| crystal | space group | case | theory | remark | result | experiment |
|---|---|---|---|---|---|---|
| Br6PbRb4 | R-3c | - | r2SCAN+rVV10 | - | atomic volume 37 Å^3/atom | volume = 38.41 Å³/atom (diffraction) |
| FeO24P6Ta3 | R3 | - | HSE06 | - | largest magnitude of the magnetisation integrated over one Fe-centred atomic sphere 4.14 μ_B | - |
| C24H20BCs | I-42m | - | r2SCAN+rVV10 | - | abs(CQ) for B 0.048 MHz; highest NQR transition frequency for B 0.024 MHz | - |
| Al2C2Th3 | I4/mmm | - | r2SCAN | - | spectral width of the indefinite-permittivity range 0.00 eV; average interband contribution to Im(ε) in the 800–2500 nm range 29 | - |
| C14H19CrNO2S2 | P-1 | - | r2SCAN | - | r²SCAN energy gap without spin-orbit interaction 2.35 eV | - |
| ScFe2Al10 | Cmcm | - | r2SCAN | - | n(Sc 3d) per atom summed over filled states 1.9; DOS-weighted average of E − EF over occupied Sc 3d states -1.97 eV; n(Fe 3d) per atom summed over filled states 7.2; DOS-weighted average of E − EF over occupied Fe 3d states -1.50 eV; n(Al 3p) per atom summed over filled states 2.2; DOS-weighted average of E − EF over occupied Al 3p states -4.07 eV | - |
| Zn2GeAs4 | Pnma | - | r2SCAN | - | K0 59 GPa | - |
| hexagonal GaO3Y | P63cm | - | r2SCAN shifted to the HSE06 gap | - | direct absorption edge (α = 1 μm⁻¹) 4.98 eV; theoretical absorption onset relative to the band gap 0.24 eV; direct absorption edge (α = 10 μm⁻¹) 5.60 eV; α_direct at λ = 589 nm 0.00 per μm; ideal solar cell efficiency for a 0.5 μm thick absorber with direct absorption only 0.0 % | - |
| Tl3LaPu2Te6 | C2/m | - | r2SCAN+rVV10 | - | ΔEf -1.1 eV per atom | - |
| YRh4Sn6 | I-42m | 119Sn Mössbauer spectrum | r2SCAN | - | mean IS (vs. CaSnO3 or SnO2) 1.85 mm/s | - |
| As2Te6Ti | C2/m | - | r2SCAN+rVV10 | - | partial DOS of Ti 3d states at EF per eV and Ti atom 0.45; partial DOS of As 4s states at EF per eV and As atom 0.096; partial DOS of As 4p states at EF per eV and As atom 0.086; partial DOS of Te 5s states at EF per eV and Te atom 0.008; partial DOS of Te 5p states at EF per eV and Te atom 0.52 | - |
| C10H12O4 | P-1 | - | r2SCAN+rVV10 | - | rigidity modulus 7.1 GPa; Young's modulus 18.2 GPa; Poisson ratio 0.29; crystal density 1.42 g/cm^3; bulk modulus of elasticity 12.5 GPa; Ranganathan–Ostoja-Starzewski anisotropy index 6.2 | - |
| In2MnRh3 | P-3m1 | - | r2SCAN | metallic, and in good metals electrons carry most of the heat | K/μ 2.19; longitudinal wave velocity 5.16 km/s; transverse sound velocity 2.75 km/s; mean acoustic wave velocity 3.07 km/s; TD 365 K; minimal lattice thermal conductivity (k_min) 0.95 W m-1 K-1 | - |
| Se2Yb | P4/nmm | - | r2SCAN | - | magnitude of the Yb spin magnetic moment with spin-orbit coupling 0.34 μ_B; net spin moment with SOC 0.41 μB per formula unit | - |
| Cr2La2O7Sr | I4/mmm | - | r2SCAN+U | - | separation of the two highest valence bands in the VBM spin channel 0.00 eV | - |
| AlPdRuSc | F-43m | - | r2SCAN | - | lightness in the CIE L*a*b* color space 73; CIE 1976 a* coordinate 0.00; yellowness (b*) 3; CIE 1976 a,b chroma 3 | - |
| thorium diarsenide (ThAs2) | Pnma | - | r2SCAN | - | lightness in the CIE L*a*b* color space 77; CIE 1976 a* coordinate -4; yellowness (b*) 0.00; CIE 1976 a,b chroma 4 | - |
| Au8PdY2 | Immm | - | r2SCAN | - | avg. Bader charge (Y) 1.87 e; avg. Bader charge (Pd) 0.03 e; avg. Bader charge (Au) -0.47 e | - |
| ordered Cs0.5Rb0.375Na0.125H | R-3m | - | r2SCAN+rVV10 | - | DOS effective mass md* of the conduction band 0.48 m₀; effective density of states for electrons at T = 300 K 8.4e+18 per cm³; CB1–CB2 separation 0.32 eV; hole effective mass mh* 0.87 m₀; effective hole mass for density of states calculations 0.82 m₀; effective density of states at the valence band edge at 300 K 1.9e+19 per cm³ | - |
| CuHf3Si3 | C2/m | - | r2SCAN | - | atomic volume 16 Å^3/atom | - |
| AuCu4Mn | F-43m | - | r2SCAN | - | total DOS at the Fermi energy calculated with SOC 0.39 per eV per atom | - |
| Zr4Cu3 | I4/mmm | - | r2SCAN | metallic, and in good metals electrons carry most of the heat | K/μ 2.51; longitudinal wave velocity 4.97 km/s; transverse sound velocity 2.54 km/s; mean acoustic wave velocity 2.84 km/s; TD 322 K; minimal lattice thermal conductivity (k_min) 0.81 W m-1 K-1 | - |
| Br6Cs2GaY | P21/c | - | r2SCAN+rVV10 shifted to the HSE06 gap | - | long-wavelength refractive index 1.87; ion-clamped dielectric constant 3.51; n at 589 nm 1.93; Δn (long-wavelength limit) 0.004; refractive-index anisotropy at 589 nm 0.004; Abbe no. 20 | - |
| La4Mg | R-3m | - | r2SCAN | - | ΔEf 0.0 eV per atom | - |